Formula & Symmetry & System & measured & Theory & Remark & Result \\
\hline
monoclinic SnGeS₂Se₂ & No. 12 & freestanding sheet, 1 layer & - & PBEsol+D3(BJ) & - & calculated band gap 0.20 eV \\
ZrO2 & P42/nmc & Cl substituting for O, 1 in 16 & - & PBEsol & - & lattice constant a 3.643 Å; lattice constant c 5.397 Å; mean distance from the doped site to its 2 nearest neighbours 2.417 Å; change in volume per atom 7.565 % \\
Zn5S4Te & I-4m2 & - & - & PBE & without LO-TO splitting & top optical phonon 308 cm⁻¹ \\
monoclinic HfSnO₄ (010) & No. 11 & 3.4 Å film & - & PBE & - & electron affinity 4.97 eV \\
tetragonal ScSi₂NbO₈ & No. 119 & - & - & LAK & - & calculated widest gap near the Fermi level 3.427 eV; calculated gap between filled and empty levels 3.427 eV \\
CoSbS & P213 & (001) surface, 11.5 Å film & - & PBEsol & - & ionization potential 4.72 eV \\
rhombohedral ScSbSe₂Te & No. 160 & freestanding sheet, 1 layer & - & PBE+D3(BJ) & - & cleavage energy 0.42 J/m² \\
tetragonal AgTcO₄ & No. 88 & - & volume 13.84 Å³/atom (100 K, diffraction) & PBE & - & volume 14.6 Å³ per atom \\
monoclinic SiGe₅N₈ & No. 6 & - & - & PBE & - & calculated band gap 2.23 eV \\
tetragonal RuNiSi₄ (101) & No. 123 & 6.3 Å film & - & PBEsol & - & density of states within about 0.2 eV of the Fermi level 0.419 states/eV per atom \\
rhombohedral Al₂SeS & No. 160 & - & - & PBEsol & - & calculated band gap 1.16 eV \\
Cr3Si & Pm-3n & - & - & LDA & - & density of states within about 0.4 eV of the Fermi level 0.675 states/eV per atom \\